First-principles data

PET-OMAD-S (machine-learned potential) predicts that tetragonal WPd8 (I4/mmm) has a compression modulus of 208 GPa.
SevenNet-l3i5 (machine-learned potential) gives C1b MnRhSb a cell volume per atom of 19.0 Å3/atom. Experiment gives it a volume of 19.34 Å³/atom (diffraction).
r²SCAN gives Ba2Ca2Cd2AsPBi2 (Cm) a harmonic average of the effective mass of holes over crystal directions of 0.164 m₀ and an enthalpy of mixing ΔH_mix from the Cmc21 end members BaCaCdAsBi and BaCaCdPBi of 0.640 meV/atom.
PBEsol+SOC predicts that MgLa6Sn (P4/mmm) has a D(E) averaged from about 0.4 eV below to about 0.4 eV above E_F of 1.273 states/eV per atom.
TM predicts that orthorhombic TiCo2NiSi2 (Pmn21) has a D(E) averaged from about 0.4 eV below to about 0.4 eV above E_F of 0.755 states/eV per atom.
r²SCAN predicts that orthorhombic SrCaCdP2 (Cmc21) has a compression modulus of 50 GPa.
GGA-PBEsol predicts that hexagonal SrAgSi (P63/mmc) has a D(E) averaged from about 0.4 eV below to about 0.4 eV above E_F of 0.721 states/eV per atom.
HSE gives the (100) surface plane of monoclinic PtPd5 (C2/m) (4.5 Å film) a D(E) averaged from about 0.2 eV below to about 0.2 eV above E_F of 1.137 states/eV per atom.
r2SCAN+rVV10 predicts that the (001) surface of CrRu3 (Pmmn) (4.6 Å film) has a vacuum work function of 4.91 eV.
r²SCAN gives CuIn (I4/m) an a of 9.396 Å, a lattice parameter c of 3.458 Å, a ρ_calc of 7.762 g cm⁻³, a nearest-neighbor distance averaged over all atoms of 2.594 Å and a shortest interatomic distance d_min of 2.501 Å.
rVV10 gives gallium on the tin site (site 3 of 3) in trigonal NbSn3S7Se (P3m1) (1 in 9) a substitution energy of 0.54 eV.
GGA-PBEsol predicts that gallium on the aluminum site in monoclinic Nb5Al (C2/m) (1 in 4) has a D(E) averaged from about 0.4 eV below to about 0.4 eV above E_F of 0.911 states/eV per atom.